cubic pyrochlore Sc2Ge2O7
functional: OFR2
median optical excitation energy: 7.989 eV

trigonal Mg2Cd2S3Se in No. 156
functional: HSE
computed largest energy gap near the Fermi level: 2.354 eV
computed energy gap between occupied and unoccupied states: 2.354 eV

Ba3Cu2O5, (010)-cut slab, thickness ≈ 8 Å, indices referred to the ordered cell
functional: SOGGA
density of states within about 0.2 eV of the Fermi energy: 0.704 states/eV per atom

trigonal TiNbSi in No. 157
functional: HISS
density of states within about 0.4 eV of the Fermi energy: 0.473 states/eV per atom

HfZr3CN3 in P4mm, neutral Zr-on-Hf antisite, 32-atom cell
functional: rev-vdW-DF2
density of states within about 0.4 eV of the Fermi energy: 0.291 states/eV per atom

Sr2In2O5, (100)-cut slab, about 14 Å thick, orientation given in the ordered crystal's axes, with lead in place of the outermost strontium
functional: TASK
CBM depth below vacuum: 1.67 eV

A15 V3Si in Pm-3n
functional: HSE
density of states within about 0.4 eV of the Fermi energy: 0.962 states/eV per atom

cubic Hf2Ru6C in No. 225, (111)-oriented surface, 18.3 Å slab
functional: MS1
electron work function: 4.66 eV

tetragonal TiTa8 in No. 139, (100)-oriented surface, 9.8 Å slab
functional: HSE
electron work function: 3.73 eV

YCuP in P-6m2, (11-20) surface, 5.8 Å film
functional: GGA-PBEsol
density of states within about 0.2 eV of the Fermi energy: 0.560 states/eV per atom

ilmenite-type MgGeO3 in R-3, Co substituting for Mg, 12.5% Co
functional: revM06
computed largest energy gap near the Fermi level: 7.330 eV
computed energy gap between occupied and unoccupied states: 7.330 eV
net spin magnetic moment per cell: 3 Bohr magnetons
maximum local spin moment: 2.765 Bohr magnetons
lab value: undoped MgGeO3 (Pbca): optical gap = 5.68 eV (polycrystal, 295 K, diffuse reflectance)

monoclinic TeOSe in No. 11, substitutional antimony impurity at the selenium site (Sb_Se), 1/8 substitution
functional: GGA-PBEsol
remark: doubtful: it includes the strain energy of another functional's geometry
ΔE_sub: 1.24 eV

tetragonal Ti3Pt5 in No. 123, (110)-oriented surface, 7.0 Å slab
functional: HSE
electron work function: 4.57 eV

cubic CaSiO3 perovskite in No. 221, substitutional rhenium impurity at the silicon site (Re_Si), 1/8 substitution
functional: GGA-PBEsol
net spin magnetic moment per cell: 3 Bohr magnetons
maximum local spin moment: 1.444 Bohr magnetons

orthorhombic Ti4W4Co4NiPt3 in No. 71
functional: GGA-PBEsol
computed band gap: 0.00 eV

cubic K2Pt in No. 225, (111)-oriented surface, 8.6 Å slab
functional: GGA-PBEsol
valence band maximum below the vacuum level: 2.92 eV

H3CdSI3 in P1, sheet, 2 layers
functional: HSE06+D3
remark: doubtful
valence band maximum below the vacuum level: 5.86 eV

triclinic TaMo3Se7Te in No. 1, substitutional phosphorus impurity at the selenium site (P_Se) (site 1 of 7), 1/14 substitution
functional: r²SCAN+D3(BJ)-ATM+SOC
density of states within about 0.4 eV of the Fermi energy: 0.370 states/eV per atom

tetragonal DyAu2Al2 in No. 129
functional: GGA-PBEsol
volume: 19.4 Å^3/atom

bandylite (H4CuBO4Cl), neutral antisite chlorine on the copper sublattice (Cl_Cu), 44-atom host supercell
functional: TASK
maximum local spin moment: 0.742 Bohr magnetons

orthorhombic CaMg2Cu2 in No. 36
functional: HSE
remark: doubtful: it includes the strain energy of another functional's geometry
E_form: -0.08 eV/atom

tetragonal NbMoO4 in No. 119, neutral molybdenum vacancy defect (Vac_Mo), 30-atom simulation cell, with respect to the elemental phases
functional: PET-MAD-S 1.6 (machine-learned potential)
ΔE_f: 1.06 eV

tetragonal LaCoC in No. 131, substitutional strontium impurity at the lanthanum site (Sr_La), 1/8 substitution
functional: GGA-PBEsol
remark: doubtful: the k-mesh, or the interpolation on it, may be too coarse
density of states within about 0.4 eV of the Fermi energy: 0.794 states/eV per atom

monoclinic InGaAl4Sb6 in No. 6, neutral antisite indium on the antimony sublattice (In_Sb) (site 6 of 6), 48-atom host supercell
functional: HSE
remark: doubtful: the k-mesh, or the interpolation on it, may be too coarse
computed largest energy gap near the Fermi level: 0.866 eV